Simulation summary

Task: estimate the PBE result for Se$_{Sb}$ (site 1 of 5) in Al$_{2}$In$_{4}$AsSb$_{5}$ (P3m1, #156) (on 1 of 15 sublattice sites).
Answer: length of lattice vector a 4.545 Å, c-axis lattice parameter 22.20 Å, average bond length at the dopant site (4 nearest neighbors) 2.747 Å and atomic volume change ΔΩ/Ω$_{0}$ -0.252 %

Task: estimate the PBE result for a nanosheet of PbSe.
Answer: length of lattice vector a 4.399 Å, cell parameter along the b axis 4.405 Å, average nearest-neighbor distance 2.823 Å, vertical height h between the lowest and highest atoms 2.882 Å and mean bond length at the Pb site for 3-fold coordination 3.015 Å

Q: What does PBEsol give for 1T-LiTiS2 (P-3m1)?
A: The length of lattice vector a is 3.388 Å, the c-axis lattice parameter is 6.181 Å, the crystallographic density D$_{x}$ is 3.215 g cm⁻³, the average nearest-neighbor distance is 2.469 Å and the minimum nearest-neighbour distance is 2.445 Å.
Experimentally, it has a = 3.459, c = 6.188 Å (diffraction).

Task: estimate the PBE result for AuCuGe2 (P-3m1).
Answer: length of lattice vector a 3.967 Å, c-axis lattice parameter 5.284 Å, crystallographic density D$_{x}$ 9.355 g cm⁻³, average nearest-neighbor distance 2.581 Å and minimum nearest-neighbour distance 2.561 Å

Task: estimate the PBE result for Mg$_{Y}$ (site 2 of 2) in cubic Y$_{2}$O$_{3}$ (on 1 of 16 sublattice sites).
Answer: length of lattice vector a 10.62 Å, average bond length at the dopant site (6 nearest neighbors) 2.236 Å and atomic volume change ΔΩ/Ω$_{0}$ -1.132 %

Task: estimate the PBEsol result for P$_{C}$ in antiperovskite MgCNi$_{3}$ (on 1 of 8 sublattice sites).
Answer: length of lattice vector a 3.819 Å, average bond length at the dopant site (6 nearest neighbors) 2.109 Å and atomic volume change ΔΩ/Ω$_{0}$ 3.538 %

Q: What does PBEsol give for fergusonite YNbO4 (C2/c)?
A: The length of lattice vector a is 6.994 Å, the cell parameter along the b axis is 10.90 Å, the c-axis lattice parameter is 5.055 Å, the crystallographic density D$_{x}$ is 5.637 g cm⁻³, the average nearest-neighbor distance is 1.952 Å and the β (conventional cell) is 131.3 °.
When it is measured, a = 7.645, b = 10.999, c = 5.317 Å (structure refinement by Weitzel & Schröcke, on the paper's own axes) and the density is 5.52 g/cm³.

Task: estimate the PBEsol result for Cl$_{S}$ in CrNaS$_{2}$ (R$\bar{3}$m, #166) (-3% biaxial strain in the (0001) plane, 1/14 doping).
Answer: length of lattice vector a 3.431 Å, c-axis lattice parameter 19.70 Å, average bond length at the dopant site (3 nearest neighbors) 2.506 Å and atomic volume change ΔΩ/Ω$_{0}$ -0.091 %

Task: estimate the PBE result for Pd$_{Ag}$ (6-fold site) in Zn$_{5}$Ag$_{5}$Sr$_{2}$ (P6mm, #183) (dopant: Pd, 20%).
Answer: length of lattice vector a 5.722 Å, c-axis lattice parameter 8.660 Å, average bond length at the dopant site (6 nearest neighbors) 2.751 Å and atomic volume change ΔΩ/Ω$_{0}$ -1.720 %

Task: estimate the PBEsol result for F$_{O}$ in tetragonal HfO$_{2}$ (biaxial ε$_{∥}$ = +0.5% on (001), 25% F).
Answer: length of lattice vector a 3.570 Å, c-axis lattice parameter 5.158 Å, average bond length at the dopant site (2 nearest neighbors) 2.244 Å and atomic volume change ΔΩ/Ω$_{0}$ 0.736 %

Task: estimate the PBEsol result for Fe substituting for Ni (site 1 of 2) in CoNi3Si8 (Cmmm) (1 in 6).
Answer: length of lattice vector a 7.556 Å, cell parameter along the b axis 10.68 Å, c-axis lattice parameter 3.782 Å, average bond length at the dopant site (8 nearest neighbors) 2.285 Å and atomic volume change ΔΩ/Ω$_{0}$ -0.522 %

Q: What does PBEsol give for Ni$_{6}$Pt$_{2}$GeSi$_{3}$ (Pm, #6)?
A: The length of lattice vector a is 5.319 Å, the cell parameter along the b axis is 3.739 Å and the c-axis lattice parameter is 7.180 Å.

Q: What does r2SCAN give for a nanosheet of InBi$_{2}$SbS$_{2}$Te$_{4}$?
A: The length of lattice vector a is 4.192 Å, the cell parameter along the b axis is 7.398 Å and the vertical height h between the lowest and highest atoms is 6.863 Å.

Task: estimate the r2SCAN result for Si$_{3}$C (P$\bar{1}$, #2).
Answer: length of lattice vector a 3.421 Å, cell parameter along the b axis 6.049 Å and c-axis lattice parameter 6.151 Å

Q: What does LDA give for CuNiTi (I4mm, #107)?
A: The length of lattice vector a is 3.059 Å, the c-axis lattice parameter is 7.708 Å, the crystallographic density D$_{x}$ is 7.832 g cm⁻³, the average nearest-neighbor distance is 2.491 Å and the minimum nearest-neighbour distance is 2.483 Å.

Q: What does PBE give for GaBSb$_{2}$ (R3m, #160)?
A: The length of lattice vector a is 4.050 Å and the c-axis lattice parameter is 20.22 Å.